Computed values

In the lab, SnO2 (P42/mnm) shows a = 4.737, c = 3.186 Å (powder, Guinier X-ray diffraction) and a density of 6.95 g/cm³ (cassiterite, single crystal). According to PBEsol, rutile tin(IV) oxide has an a-axis lattice constant of 4.773 Å, a cell length c of 3.217 Å, a mass density of 6.830 g/cm³, a nearest-neighbor distance averaged over all atoms of 2.067 Å and a shortest Sn nearest-neighbor distance of 2.067 Å.
According to PBEsol, monoclinic YSc3AlN5 [Cm, no. 8] (+1% biaxial strain parallel to (010)) has an a-axis lattice constant of 10.05 Å, a lattice parameter b of 4.499 Å, a cell length c of 7.102 Å, a mass density of 4.636 g/cm³, a nearest-neighbor distance averaged over all atoms of 2.154 Å and a minimum first-shell distance around N of 2.067 Å.
According to PBEsol, tetragonal CsScCl4 [P42/nmc, no. 137] (-2% biaxial strain parallel to (001)) has an a-axis lattice constant of 6.997 Å, a cell length c of 8.835 Å, a mass density of 2.455 g/cm³, a nearest-neighbor distance averaged over all atoms of 2.521 Å, a minimum first-shell distance around Cl of 2.318 Å and a maximum distance from Cl to its first-shell neighbors of 2.318 Å.
At the PBE level, rhombohedral Li2TaSbO6 [R3, no. 146] (at 3 GPa) shows an a-axis lattice constant of 5.147 Å, a cell length c of 13.74 Å, a mass density of 6.519 g/cm³, a nearest-neighbor distance averaged over all atoms of 1.971 Å, a minimum first-shell distance around Sb of 1.974 Å and a maximum distance from Sb to its first-shell neighbors of 2.021 Å.
At the LDA level, orthorhombic CdZnSeTe [Pmm2, no. 25] (-1% biaxial strain parallel to (001)) shows an a-axis lattice constant of 4.155 Å, a lattice parameter b of 4.204 Å, a cell length c of 6.080 Å, a mass density of 6.010 g/cm³, a nearest-neighbor distance averaged over all atoms of 2.518 Å and a minimum first-shell distance around Se of 2.452 Å.
According to PBE, WMoO6 [P4/n] has an a-axis lattice constant of 5.280 Å, a cell length c of 8.154 Å, a mass density of 5.491 g/cm³ and a nearest-neighbor distance averaged over all atoms of 1.821 Å.
In experiments on NbRu (Pm-3m), a = 3.184 Å (diffraction). According to PBEsol, B2 NbRu [Pm-3m, no. 221] has an a-axis lattice constant of 3.137 Å, a mass density of 10.43 g/cm³ and a nearest-neighbor distance averaged over all atoms of 2.717 Å.
At the PBE+U level, orthorhombic LiNi5F12 [Cmmm, no. 65] shows an a-axis lattice constant of 6.523 Å, a lattice parameter b of 6.650 Å and a cell length c of 9.248 Å.
According to PBE+U, orthorhombic MgFe11O16 [Pmm2, no. 25] has an a-axis lattice constant of 6.097 Å, a lattice parameter b of 6.099 Å and a cell length c of 8.506 Å.
At the PBE level, LaYNb2O8 [C2] shows an a-axis lattice constant of 7.350 Å, a lattice parameter b of 11.39 Å, a cell length c of 5.233 Å, a mass density of 5.569 g/cm³, a nearest-neighbor distance averaged over all atoms of 1.970 Å and a lattice angle β of the conventional cell of 132.5 °.
According to LDA, cubic PdAuAgIn [F-43m, no. 216] (-1.5% biaxial strain parallel to (111)) has an a-axis lattice constant of 6.386 Å, a mass density of 13.43 g/cm³, a nearest-neighbor distance averaged over all atoms of 2.745 Å, a minimum first-shell distance around Ag of 2.746 Å, a maximum distance from Ag to its first-shell neighbors of 2.821 Å and a perpendicular strain ε⊥ along the (111) normal of 1.359 %.
As measured, SrGa2 (P6/mmm) has a = 4.345 Å (AlB2 type). According to r²SCAN, hexagonal strontium digallide [P6/mmm, no. 191] has an a-axis lattice constant of 4.316 Å, a cell length c of 4.770 Å, a mass density of 4.901 g/cm³ and a nearest-neighbor distance averaged over all atoms of 2.811 Å.